Computed values

## ordered Hf0.4Zr0.6C (No. 166)
PBEsol results
ΔH_f: -1.0 eV/atom

## Al5B2P7 (R3m)
PBEsol results
volume: 18 Å³/atom

## RhCo (No. 156), biaxially strained by -2.4% in the (0001) plane
PBE results
mean density of states in a window of roughly ±0.2 eV centred on E_F: 1.185 states/eV per atom
average Fermi velocity: 3.201 10⁵ m/s
spin polarization ratio near the Fermi energy: -9.16 %
largest on-site spin moment: 1.668 μB

## cubic double perovskite strontium magnesium tungstate, 2 GPa
MACE-MPA-0 (machine-learned potential) results
volume: 13 Å³/atom

## Ti4MoN5 (No. 166), uniaxial [0001] strain of -1.5%
PBEsol results
cell parameter a: 2.983 Å
length of lattice vector c: 36.40 Å
calculated density: 6.348 g/cm³
mean nearest-neighbour distance: 2.098 Å
distance from nitrogen to the closest atom in its first coordination shell: 2.089 Å
longest N–X distance (X = first-shell neighbor): 2.154 Å

## CsInO2 (No. 194), 4 GPa
PBE results
electron effective mass m*: 0.29 m_e

## SiSn (Pm-3m)
r2SCAN results
average Fermi velocity: 14.08 10⁵ m/s
energy relative to the P3m1 phase: 510.9 meV per atom

## B2 RuNb
PBE results
volume: 16 Å³/atom
measured: volume 16.14 Å³/atom (diffraction)

## SnSi2Ge3 (No. 119), biaxially strained by +1% in the (001) plane
LDA results
remark: without LO-TO splitting
top zone-centre optical mode: 389 cm⁻¹

## Al2AsSb (R3m), +1.5% biaxial strain in the (0001) plane
PBE results
volume: 27 Å³/atom

## marcasite-type ruthenium diantimonide
PBEsol results
shear modulus (VRH average): 85.04 GPa
Hill-averaged Young's modulus: 210.0 GPa
Hill-averaged Poisson ratio: 0.235
longitudinal wave speed c_L in a polycrystal: 5.197 km s⁻¹
S-wave velocity of the polycrystalline material: 3.060 km s⁻¹
θ_D^el: 365.9 K
measured: Debye temperature 359 K (single crystal, calorimetric, specific heat)

## CaCu5-type lanthanum pentanickel, biaxially strained by +1.6% in the (0001) plane
WC results
net magnetization: 0.2 μB per atom

## Ge2Ga2Te5 (No. 164), biaxially strained by +2% in the (0001) plane
rev-vdW-DF2 results
volume: 28 Å³/atom

## PbGa2O4 (Cc)
LDA results
volume: 15 Å³/atom
measured: PbGa2O4 (P1): volume 15.07 Å³/atom (diffraction)

## MoSeTe (No. 187)
rev-vdW-DF2 results
cell parameter a: 3.422 Å
length of lattice vector c: 13.59 Å
calculated density: 7.291 g/cm³
mean nearest-neighbour distance: 2.642 Å

## SbTaBi2I2 (P-6m2)
PBEsol results
mean density of states in a window of roughly ±0.2 eV centred on E_F: 0.685 states/eV per atom